{"formula": "AgCa5", "sg": "No. 12", "case": "(1 0 0) slab, thickness t = 12.1 Å", "xc": "r2SCAN+rVV10", "calculated E_gap [eV]": 0.00}
{"formula": "RhCu2Se4", "sg": "No. 10", "case": "(0 0 1) slab, thickness t = 17.1 Å", "xc": "HSE", "calculated E_gap [eV]": 0.00}
{"formula": "WNb2Si2", "sg": "No. 127", "case": "(1 0 0) slab, thickness t = 13.1 Å", "xc": "HSE", "remark": "doubtful: it includes the strain energy of another functional's geometry", "surface formation energy [J m⁻²]": 2.61}
{"formula": "NiFe3Zr2", "sg": "No. 166", "case": "neutral Fe on the Ni site, supercell size: 24 atoms", "xc": "PBEsol+DMFT", "remark": "not the ground state", "largest local d moment surviving at long times in the paramagnet [μB]": 0.754, "largest instantaneous d-shell magnetic moment [μB]": 1.944}
{"formula": "ZnCd3S3Te", "sg": "No. 1", "case": "neutral vacant Zn site (next to 4 S), supercell size: 32 atoms", "xc": "r²SCAN", "average outward displacement of the defect's nearest neighbors [angstrom]": 0.056, "displacement d_max of the most displaced host atom [angstrom]": 0.155}
{"formula": "PdNi3GeSi3", "sg": "R3", "case": "Au substituting for Pd, 1 in 4", "xc": "r2SCAN+rVV10", "substitutional energy [eV]": 2.18}
{"formula": "Pt3VSe5Te3", "sg": "No. 156", "xc": "rVV10", "electronic DOS in a window of about ±0.4 eV centered on the Fermi energy [states/eV per atom]": 0.428, "spin polarization near EF [%]": 46.82, "largest local magnetic moment (spin contribution) [μB]": 1.697}
{"formula": "K2HgTe2", "sg": "Ibam", "xc": "HSE", "a [angstrom]": 7.402, "unit-cell parameter b [angstrom]": 14.26, "cell parameter along the c axis [angstrom]": 7.455}
{"formula": "Cd4Hg3Se2Te5", "sg": "P1", "case": "neutral Te vacancy (site 5 of 5), 28-atom cell, from the pure elements", "xc": "PET-OMat-S (machine-learned potential)", "defect formation enthalpy ΔHf [eV]": 1.20}
{"formula": "CaCu2P2", "sg": "I4/mmm", "case": "neutral Cu vacancy, 25-atom cell, from the pure elements", "xc": "r²SCAN", "defect formation enthalpy ΔHf [eV]": -0.26}
{"formula": "YCa3", "sg": "No. 129", "case": "(1 0 0) slab, thickness t = 9.4 Å", "xc": "r²SCAN", "surface formation energy [J m⁻²]": 0.67}
{"formula": "Ti2TaBi", "sg": "P4/mmm", "case": "(110) surface, 4.9 Å film", "xc": "PBEsol+DMFT", "calculated E_gap [eV]": 0.00}
{"formula": "SnCu4Ag", "sg": "No. 216", "case": "Al replacing Sn, 1 out of 4", "xc": "r²SCAN", "substitutional energy [eV]": -0.29}
{"formula": "Ti3Pd3Ge2Si", "sg": "P-62m", "case": "(10-10) surface, 17.0 Å film", "xc": "HSEsol", "electron work function [eV]": 3.70}
{"formula": "Au2Nb", "sg": "No. 191", "xc": "r2SCAN+SOC", "cell volume per atom [Å³/atom]": 17.1, "experimental value": "volume = 16.69 Å³/atom (diffraction)"}
{"formula": "cubic spinel Ga2ZnO4", "case": "Se replacing O, 1 out of 16", "xc": "PBEsol+D3(BJ)", "remark": "doubtful: it includes the strain energy of another functional's geometry", "substitutional energy [eV]": 4.48}